Simulation summary

monoclinic I6 In1 Lu1 in C2, no. 5 | r²SCAN+D3(BJ) | calculated smallest direct gap: 2.045 eV
monoclinic Be2 Mg1 Te3 (010) surface in Cc, no. 9, 18.9 Å film | mBEEF | calculated smallest direct gap: 2.795 eV
monoclinic Ge2 Sc2 Te5 (010) surface in Cm, no. 8, 8.8 Å film | r2SCAN | calculated smallest direct gap: 1.329 eV
orthorhombic ordered Cd0.5Zn0.5S (110) surface in Pmn2_1, no. 31, 6.8 Å film | HSE06 | calculated smallest direct gap: 2.964 eV
rhombohedral Bi2 Se2 Te1 in R3m, no. 160, 2D slab, 2 layers | PBEsol+D3(BJ) | calculated smallest direct gap: 0.471 eV; vs experiment: bulk Bi2 Se2 Te1 (alloy, R-3m): band gap = 0.25 eV (ARPES at 10-80 K)
NaP (sodium monophosphide), slab model of the (001) surface, about 10 Å thick, with Cs for the outermost Na | vdW-DF (remark: doubtful: the pseudopotential, basis or grid may have caused an error) | calculated smallest direct gap: 1.128 eV
monoclinic Mg1 Pb1 S2 (100) surface in C2/m, no. 12, 14.0 Å film | HSE06 | calculated smallest direct gap: 2.023 eV
tetragonal Br2 Cl4 Rb2 Zr1 (101) surface in I4/m, no. 87, 6.0 Å film | HSE06 | calculated smallest direct gap: 4.685 eV; vs experiment: bulk Br2 Cl4 Rb2 Zr1 (alloy, Fm-3m): optical gap = 3.78 eV (optical band gap)